DFT results

DFT-r2SCAN gives CaTc(BO3)2 (R-3) a shear modulus of 61 GPa and a Young's modulus of 159 GPa.

r²SCANh gives LiGaTe2 (Pna2_1) a calculated band gap of 2.51 eV. When LiGaTe2 (I-42d) is measured, the band gap is 2.41 eV.

DFT-r2SCAN predicts that the (10-12) PrGaAl surface (P-6m2) has a surface energy of 1.33 J/m².

r²SCAN+U predicts that ZnFe2V3O11 (P-1) (remark: not an altermagnet) has a spin polarisation of a current along its best direction of 0.00 %, a largest altermagnetic splitting of 0.00 eV and a mean altermagnetic splitting of 0.000 eV.

r²SCAN+rVV10 gives Fe2PdS4 (Imma) a formation energy of -0.47 eV per atom.

DFT-r2SCAN predicts that LiCrS2 (P6_3mc) has a net magnetic moment of 0.00 μB per atom.

DFT-r2SCAN gives LaRuB (P2_1/c) a density of 7.31 g/cm³, a cohesive energy of 5.92 eV/atom and a states at Fermi level of 0.469 per eV per atom.

DFT-r2SCAN predicts that VO2F (Cc) has a shear modulus of 43 GPa and a Young's modulus of 87 GPa.